Calculated properties

GaInS₆Y₂ (P6̄m2, hexagonal); PBEsol; crystallographic density Dx: 3.966 g/cm^3; ⟨dNN⟩: 2.510 Å; lattice constant a: 4.221 Å; unit-cell parameter c: 15.05 Å; mean distance between the S site and its first-shell neighbors: 2.573 Å
MnP-type FeP (Pnma, orthorhombic); PBE; crystallographic density Dx: 6.274 g/cm^3; ⟨dNN⟩: 2.235 Å; lattice constant a: 5.179 Å; length of lattice vector b: 3.066 Å; unit-cell parameter c: 5.789 Å; average distance from the P site to its 6 nearest neighbors: 2.298 Å; vs experiment: density 6.07 g/cm³ (MnP type, 298 K), a = 5.79 Å (oP8, on the paper's own axes)
CoFe₂Pt (P2/m, monoclinic); PBE; crystallographic density Dx: 11.85 g/cm^3; ⟨dNN⟩: 2.618 Å; lattice constant a: 4.519 Å; length of lattice vector b: 2.650 Å; unit-cell parameter c: 4.533 Å; β (conventional cell): 109.3 °
Cl₂Pb (P4₂/mnm, tetragonal); PBE; crystallographic density Dx: 4.453 g/cm^3; ⟨dNN⟩: 2.923 Å; lattice constant a: 6.817 Å; unit-cell parameter c: 4.463 Å; average distance from the Cl site to its 3 nearest neighbors: 2.927 Å; vs experiment: Cl2Pb (Pnma): density 5.85 g/cm³ (293 K)
CdCuPb2O4 (I4mm); r2SCAN+rVV10; crystallographic density Dx: 8.167 g/cm^3; ⟨dNN⟩: 2.130 Å; lattice constant a: 5.616 Å; unit-cell parameter c: 25.31 Å; average distance from the Cu site to its 4 nearest neighbors: 1.960 Å
SbFeO3 (R3m); r2SCAN; crystallographic density Dx: 5.745 g/cm^3; ⟨dNN⟩: 1.940 Å; lattice constant a: 5.633 Å; unit-cell parameter c: 7.121 Å; average distance from the Sb site to its 3 nearest neighbors: 2.026 Å
2H-AgGaO₂ (P6₃/mmc, hexagonal); PBE; crystallographic density Dx: 6.951 g/cm^3; ⟨dNN⟩: 2.049 Å; lattice constant a: 3.039 Å; unit-cell parameter c: 12.52 Å; average distance from the Ga site to its 6 nearest neighbors: 2.026 Å
Bi₂OTe₂ (P4/nmm, tetragonal); PBE+D3(BJ); crystallographic density Dx: 8.238 g/cm^3; ⟨dNN⟩: 2.725 Å; lattice constant a: 4.197 Å; unit-cell parameter c: 15.77 Å; mean distance between the Te site and its first-shell neighbors: 3.031 Å
CuO₂Sn (P4mm, tetragonal); PBE+D3(BJ); crystallographic density Dx: 5.831 g/cm^3; ⟨dNN⟩: 2.032 Å; lattice constant a: 3.848 Å; unit-cell parameter c: 4.121 Å; average distance from the Cu site to its 4 nearest neighbors: 1.955 Å
Nb3Bi (Pm-3n); r2SCAN; crystallographic density Dx: 10.56 g/cm^3; ⟨dNN⟩: 2.756 Å; lattice constant a: 5.353 Å; average distance from the Bi site to its 12 nearest neighbors: 2.992 Å; vs experiment: a = 5.32 Å (A15)
Ge₂PbSi (Ima2, orthorhombic), chemically ordered, Ima2; PBEsol; crystallographic density Dx: 6.077 g/cm^3; ⟨dNN⟩: 2.488 Å; lattice constant a: 8.368 Å; length of lattice vector b: 8.426 Å; unit-cell parameter c: 11.80 Å
O₄SiZr (P4̄2₁m, tetragonal); PBE; crystallographic density Dx: 4.859 g/cm^3; ⟨dNN⟩: 1.846 Å; lattice constant a: 4.550 Å; unit-cell parameter c: 6.052 Å; average distance from the Zr site to its 6 nearest neighbors: 2.093 Å; vs experiment: O4SiZr (zircon, I41/amd): density 4670 kg/m³
MoN₂Zr (P3̄m1, trigonal), P3̄m1 ordered phase, 8% dissimilar pairs; r2SCAN; crystallographic density Dx: 7.976 g/cm^3; ⟨dNN⟩: 2.240 Å; lattice constant a: 3.008 Å; unit-cell parameter c: 17.16 Å
Ba₃O₂Te (I4/mmm, tetragonal); PBEsol; crystallographic density Dx: 5.198 g/cm^3; ⟨dNN⟩: 2.703 Å; lattice constant a: 4.492 Å; unit-cell parameter c: 18.10 Å; average distance from the Te site to its 6 nearest neighbors: 3.233 Å
CrB-type GeY; PBE; crystallographic density Dx: 5.865 g/cm^3; ⟨dNN⟩: 2.836 Å; lattice constant a: 4.293 Å; length of lattice vector b: 10.75 Å; unit-cell parameter c: 3.963 Å; average distance from the Y site to its 7 nearest neighbors: 3.046 Å; vs experiment: a = 4.262, b = 10.694, c = 3.941 Å (powder, diffraction, on the paper's own axes)
rock-salt CrN (Fm3̄m, cubic); PBEsol (remark: not the ground state); crystallographic density Dx: 6.580 g/cm^3; ⟨dNN⟩: 2.027 Å; lattice constant a: 4.054 Å; average distance from the Cr site to its 6 nearest neighbors: 2.027 Å; vs experiment: density 6.14 g/cm³ (fcc), a = 4.14 Å (fcc metal lattice, 298 K)